{"formula": "Ba₅LaO₆", "sg": "C2/m, no. 12", "xc": "r²SCAN", "mean atomic volume [Å^3/atom]": 20.4}
{"formula": "MnTa₃S₆", "sg": "P6₃22, no. 182", "xc": "r2SCAN+rVV10", "mean atomic volume [Å^3/atom]": 18.0}
{"formula": "CaAg₁₀Zn₂", "sg": "Fmmm, no. 69", "xc": "r²SCAN", "mean atomic volume [Å^3/atom]": 18.2}
{"formula": "ScRe2", "sg": "Fd-3m", "measured": "ScRe2 (P63/mmc): volume 17.23 Å³/atom (diffraction)", "xc": "r²SCAN", "mean atomic volume [Å^3/atom]": 17.2}
{"formula": "Ho3Fe4Ge4", "sg": "Immm", "xc": "r²SCAN", "mean atomic volume [Å^3/atom]": 17.4}
{"formula": "LiSbO₃", "sg": "Pnna, no. 52", "measured": "volume 10.78 Å³/atom (diffraction)", "xc": "HSE", "mean atomic volume [Å^3/atom]": 10.8}
{"formula": "β-LuBO₃", "measured": "volume 11.31 Å³/atom (diffraction)", "xc": "HSE", "mean atomic volume [Å^3/atom]": 11.4}
{"formula": "Ti₃CAs", "sg": "Cmcm, no. 63", "xc": "r²SCAN", "mean atomic volume [Å^3/atom]": 13.7}
{"formula": "orthorhombic Ca₂Si", "sg": "Pnma, no. 62", "xc": "r2SCAN+rVV10", "mean atomic volume [Å^3/atom]": 27.3}
{"formula": "PtSbTe", "sg": "P2₁3, no. 198", "xc": "r²SCAN", "mean atomic volume [Å^3/atom]": 24.0}
{"formula": "Ti₇TaC₈", "sg": "Fm-3m, no. 225", "xc": "r²SCAN", "mean atomic volume [Å^3/atom]": 10.3}
{"formula": "Au3In", "sg": "Pmmn", "measured": "volume 17.98 Å³/atom (diffraction)", "xc": "GGA-PBEsol", "mean atomic volume [Å^3/atom]": 17.9}
{"formula": "KPdP", "sg": "P2₁/c, no. 14", "xc": "r²SCAN", "mean atomic volume [Å^3/atom]": 24.4}
{"formula": "Ti3SiN", "sg": "Cmcm", "xc": "r²SCAN", "mean atomic volume [Å^3/atom]": 13.0}
{"formula": "Tl₂BaO₂", "sg": "R-3m, no. 166", "xc": "r²SCAN", "mean atomic volume [Å^3/atom]": 23.1}
{"formula": "CsPO₂F₂", "sg": "Pnma, no. 62", "measured": "volume 19.26 Å³/atom (diffraction)", "xc": "r²SCAN", "mean atomic volume [Å^3/atom]": 19.1}
{"formula": "CaSi₂O₅", "sg": "Pbam, no. 55", "measured": "CaSi2O5 (C2/c): volume 10.00 Å³/atom (diffraction)", "xc": "r²SCAN", "mean atomic volume [Å^3/atom]": 9.5}
{"formula": "NaGeSbO₅", "sg": "C2/c, no. 15", "measured": "volume 12.21 Å³/atom (diffraction)", "xc": "r2SCAN+rVV10", "mean atomic volume [Å^3/atom]": 12.2}
{"formula": "CaHfO₃", "sg": "R3c, no. 161", "xc": "r²SCAN", "mean atomic volume [Å^3/atom]": 13.0}
{"formula": "Hf₂ZrGeO₈", "sg": "I-42m, no. 121", "xc": "r²SCAN", "mean atomic volume [Å^3/atom]": 10.9}
{"formula": "GaPO₄", "sg": "I-4, no. 82", "measured": "GaPO4 (P3121): volume 12.60 Å³/atom (173 K, diffraction)", "xc": "r²SCAN", "mean atomic volume [Å^3/atom]": 14.8}
{"formula": "GdZrB₄", "sg": "P6/mmm, no. 191", "xc": "r²SCAN", "mean atomic volume [Å^3/atom]": 11.3}
{"formula": "Ca₂GaN", "sg": "Cmcm, no. 63", "xc": "r²SCAN", "mean atomic volume [Å^3/atom]": 20.3}
{"formula": "AgBC₄N₄", "sg": "P-43m, no. 215", "xc": "r²SCAN", "mean atomic volume [Å^3/atom]": 18.9}